formula & space group & case & method & remark & result & lab value \\
\hline
Co2NiPt2CuAl6 & Pmm2 & - & DFT-LDA & doubtful: it includes the strain energy of another functional's geometry & formation energy from the elements -0.68 eV per atom & - \\
WP & P-6m2 & - & GGA-PBEsol & - & electronic density of states near the Fermi level (within about 0.2 eV) 0.379 states/eV per atom; Fermi-surface average of vF 6.872 10⁵ m/s & - \\
AlGaSb2 & R3m, no. 160 & - & GW (G0W0@PBEsol) & - & calculated min. direct gap 0.485 eV & - \\
B2 RuTi & - & biaxial ε∥ = +0.8%, (110) plane & r2SCAN meta-GGA & without LO-TO splitting & highest-frequency Γ mode without LO–TO splitting 227 cm^-1 & - \\
AuSi3Sr & I4mm, no. 107 & biaxial ε∥ = +1.5%, (001) plane & GGA-PBEsol & - & cell length a 4.446 Å; lattice parameter c 9.763 Å; ρ 6.349 g/cm³; average nearest-neighbour interatomic distance 2.654 Å; min. Si–1NN distance 2.493 Å; largest Si–ligand distance in the first coordination shell 2.531 Å & unstrained AuSi3Sr (I4mm): a = 4.409, c = 9.947 Å \\
mercurous tellurite & Pma2, no. 28 & - & revTPSS & - & electron effective mass m* 0.66 m0 & - \\
NiO2Rb2 & I4/mmm, no. 139 & - & WC & - & maximum local spin moment 1.249 μB & - \\
Ga3InSb4 & R3m & - & GGA-PBEsol & doubtful: the cell isn't fully relaxed & Voigt–Reuss–Hill shear modulus 25.20 GPa; aggregate Young's modulus Y (VRH) 63.45 GPa; elastic modulus C11 84.16 GPa; elastic modulus C12 29.52 GPa; elastic modulus C13 23.31 GPa; elastic modulus C33 75.13 GPa & - \\
Ba3HfO9Zr2 & Amm2, no. 38 & same cell size and shape as Ba3HfTi2O9 & DFT-LDA & - & calculated min. direct gap 3.233 eV & - \\
MoO6W & P4cc, no. 103 & - & GGA-PBEsol & - & calculated min. direct gap 0.826 eV & - \\
AlN4ScY2 & R-3m, no. 166 & biaxial ε∥ = +1.5%, (10-10) plane & r2SCAN meta-GGA & - & elastic strain energy 6.078 meV per atom; average in-plane stress (σxx + σyy)/2 (tensile > 0) 5.153 GPa & - \\
palladium monosilicide & P213, no. 198 & - & revPBE & - & electronic density of states near the Fermi level (within about 0.2 eV) 0.317 states/eV per atom & - \\